Computed values

We ran DFT-r2SCAN on Mg₂ZrN₂ in P3̄m1 (-3% uniaxial strain along [0001], other dimensions held) and found that its average nearest-neighbor distance is 2.224 Å, its shortest Mg–X distance (X in the first shell) is 2.223 Å and its longest Mg bond length in the first coordination shell is 2.223 Å.
Experimentally, LuH2O2Cl (P21/m) has a volume of 11.46 Å³/atom (140 K, diffraction). When LuH2O2Cl in P21/m is calculated with DFT (LDA), the V/N is 10.7 A^3/atom.
When TiNbCAs in P6₃mc is calculated with DFT-r2SCAN, the formation energy is -0.96 eV per atom.
We ran rVV10 on InGa₅Te₃Se₃ in Cm (+2% uniaxial strain along [010]) and found that its V/N is 29.5 A^3/atom.
When ZrPtSSe₃ in P3m1 (+2.25% biaxial strain in the (0001) plane) is calculated with HSE06+D3(BJ), the theoretical Eg^dir is 0.782 eV, the energy difference ΔE with respect to the unstrained lattice is 11.95 meV atom⁻¹ and the average in-plane stress (σxx + σyy)/2 (tensile > 0) is 3.828 GPa.
We ran DFT-PBEsol on D022-Mn3Ga in I4/mmm (+1% uniaxial strain along [001]) (remark: without LO-TO splitting) and found that its highest-frequency Γ mode without LO–TO splitting is 274 cm-1.
When Ru₂Co₃Ag in P4/mmm is calculated with MACE-MPA-0 (machine-learned potential), the arithmetic mean of the Voigt and Reuss shear moduli is 95.97 GPa, the Young's modulus (Voigt–Reuss–Hill average) is 242.7 GPa, the C11 is 356.0 GPa, the C12 is 78.57 GPa, the C13 is 120.6 GPa and the C33 is 217.5 GPa.
We ran DFT-PBEsol on LiCaIrH₆ in F4̄3m (remark: without LO-TO splitting) and found that its highest-frequency Γ mode without LO–TO splitting is 2059 cm-1.
We ran DFT-HSE06 on manganese(II) telluride (MnTe) in P6₃mc (on the lattice of CdTe) and found that its frequency of the lowest Γ-point optical mode (negative values denote imaginary frequencies) is 41.78 cm-1.
When Ge₂SSeTe₂ in P3m1 is calculated with DFT (LDA), the formation energy is -0.08 eV per atom.
We ran PET-OMat-S (machine-learned potential) on YNbGe in P4/nmm (remark: without LO-TO splitting) and found that its highest-frequency Γ mode without LO–TO splitting is 234 cm-1.
When FrAlO₂ in Fd3̄m is calculated with DFT-r2SCAN, the formation energy is -2.70 eV per atom.
When PdSnSeS₂ in C2/m is calculated with SCAN+rVV10, the V/N is 24.3 A^3/atom.
When strontium aluminum tantalate (Sr₂AlTaO₆) in I4/m is calculated with DFT-r2SCAN, the formation energy is -3.37 eV per atom.
We ran BLYP on NbPd₃ in P6₃/mmc and found that its theoretical bandgap is 0.00 eV.
We ran DFT-PBEsol on W₃Mn in Cmmm and found that its frequency of the lowest Γ-point optical mode (negative values denote imaginary frequencies) is 86.92 cm-1.
When ZrSSe in P2₁/m is calculated with HSE06+D3, the lattice parameter along the a axis is 6.202 Å, the b-axis length is 3.721 Å, the c lattice constant is 6.432 Å, the density is 4.527 g cm⁻³, the average nearest-neighbor distance is 2.591 Å and the angle β between the conventional lattice vectors a and c is 90.75 °.
When CaZn₃V₂O₈ in R3̄m is calculated with DFT-r2SCAN, the density is 4.959 g cm⁻³, the average nearest-neighbor distance is 1.906 Å, the lattice parameter along the a axis is 6.027 Å, the c lattice constant is 14.88 Å, the mean interatomic distance between calcium and its 6 nearest neighbouring atoms is 2.242 Å and the mean interatomic distance between zinc and its 6 nearest neighbouring atoms is 2.134 Å.
We ran DFT-PBEsol on In₃Al₂P₅ in I4̄m2 (remark: without LO-TO splitting) and found that its highest-frequency Γ mode without LO–TO splitting is 422 cm-1.
We ran DFT-PBEsol on AgCuZnSiTe₄ in I4̄ and found that its frequency of the lowest Γ-point optical mode (negative values denote imaginary frequencies) is 41.44 cm-1, its average lattice thermal conductivity at 300 K is 3.469 W/m-K, its phonon thermal conductivity perpendicular to the c-axis at 300 K is 3.680 W/m-K, its c-axis phonon thermal conductivity κph at T = 300 K is 3.046 W/m-K and its average κL at 300 K (isotopically pure) is 3.520 W/m-K.
When CaGaH₅ in P2₁ (+1% biaxial strain in the (001) plane) is calculated with DFT-HSE06, the theoretical Eg^dir is 4.095 eV, the energy difference ΔE with respect to the unstrained lattice is 0.520 meV atom⁻¹ and the average in-plane stress (σxx + σyy)/2 (tensile > 0) is 0.757 GPa.
We ran PET-OMAD-S (machine-learned potential) on InGa₃Sb₃As in Cm and found that its bulk modulus K is 48 GPa.
When Hf₂PdGa in Fm3̄m is calculated with vdW-DF3-opt2, the V/N is 18.0 A^3/atom.
We ran PET-OMat-S (machine-learned potential) on V₂Zn₂C in R3̄m (remark: without LO-TO splitting) and found that its highest-frequency Γ mode without LO–TO splitting is 694 cm-1.